Calculated properties

BiScO<sub>3</sub> (R-3c) by revTPSS → average volume per atom 13.3 Å^3/atom [experiment: BiScO3 (C2): volume 13.73 Å³/atom (diffraction)]
GeSiO4 (C2) by GGA-PBE → average volume per atom 15.9 Å^3/atom
In<sub>3</sub>AlO<sub>6</sub> (Cm) by GGA-PBEsol → average volume per atom 12.4 Å^3/atom
BiAlPAs (P3m1) by SevenNet-0 (machine-learned potential) → average volume per atom 27.7 Å^3/atom
FeSi-type RuSi by DFT-LDA → average volume per atom 12.8 Å^3/atom
Sr<sub>3</sub>VO<sub>4</sub> (Pm-3m) by r²SCAN → average volume per atom 15.5 Å^3/atom
ScInAl<sub>2</sub>N<sub>4</sub> (I-42m) by GGA-PBE → average volume per atom 12.8 Å^3/atom
2H-AgCoO<sub>2</sub> by DFT-LDA → average volume per atom 10.5 Å^3/atom